{"formula": "PbGeSi6", "sg": "Cm", "xc": "MACE-MPA-0 (machine-learned potential)", "volume [Å³/atom]": 22.9}
{"formula": "Cu2 Ga2 S1 Se3", "sg": "#5", "case": "at 2 GPa", "xc": "PBEsol", "remark": "without LO-TO splitting", "highest zone-center phonon [cm-1]": 336}
{"formula": "Hf1 Se8 Ti3", "sg": "#1", "xc": "HSE06", "remark": "doubtful: it includes the strain energy of another functional's geometry", "energy of mixing from HfSe2 and TiSe2 in the P21/c structure [meV/atom]": 10.17}
{"formula": "AgCuIn", "sg": "I4mm", "case": "-3% biaxial strain in the (100) plane", "xc": "r2SCAN", "volume [Å³/atom]": 16.8}
{"formula": "ZnAl₂O₄ spinel", "sg": "#227", "xc": "mBEEF", "volume [Å³/atom]": 9.5, "expt.": "volume 9.44 Å³/atom (diffraction)"}
{"formula": "Ti2Rh2BiAs", "sg": "P-4m2", "xc": "HSEsol", "elastic Debye temperature [K]": 327.9}
{"formula": "Nb4 Ta1", "sg": "#166", "xc": "LDA", "calculated band gap [eV]": 0.00}
{"formula": "Sn2TeSe2S4", "sg": "C2", "xc": "r²SCAN+D3(BJ)", "mean distance from S to its 3 nearest neighbours [Å]": 2.615, "mean distance from Se to its 3 nearest neighbours [Å]": 2.730}